Simulation summary

LiY2Mg2AlB12 (space group Pmm2) was studied in r2SCAN, where its atomic volume equals 9.9 A^3/atom.
TaMo2B3O12 (space group I4_1/amd) was studied in r2SCAN+U, where its atomic volume equals 8.9 A^3/atom.
Within r2SCAN+U, Mn2V3F10 (space group C2/m) is found to have an atomic volume of 12.8 A^3/atom.
Within r2SCAN+U, K4HgNiO4 (space group I4_1/amd) is found to have an atomic volume of 20.4 A^3/atom.
Li2TaNbRh2In2 (space group P-4m2) was studied in HSEsol, where its atomic volume equals 15.1 A^3/atom.
Within r2SCAN, Ni6Be5Zn3 (space group P4/mmm) is found to have an atomic volume of 9.8 A^3/atom.
CuBe3AlO5 (space group R3m) was studied in r2SCAN+U, where its atomic volume equals 8.0 A^3/atom.
Hg3As4O8 (space group P21/c) was studied in r2SCAN+rVV10, where its atomic volume equals 18.5 A^3/atom.
Ag2CdGeS4 (space group Pna2_1) was studied in r2SCAN, where its atomic volume equals 23.1 A^3/atom.
Within SCAN, VO (space group P-1) is found to have an atomic volume of 11.1 A^3/atom. In the lab, VO (Fm-3m) shows a volume of 8.74 Å³/atom (diffraction).
Within r2SCAN, AlBO3 (space group C2/c) is found to have an atomic volume of 10.6 A^3/atom. Measurements on AlBO3 (R-3c) find a volume of 7.91 Å³/atom (diffraction).
Within r2SCAN+rVV10, Sb2Se3 (space group C2/m) is found to have an atomic volume of 27.8 A^3/atom. Measurements on Sb2Se3 (Pnma) find a volume of 27.09 Å³/atom (diffraction).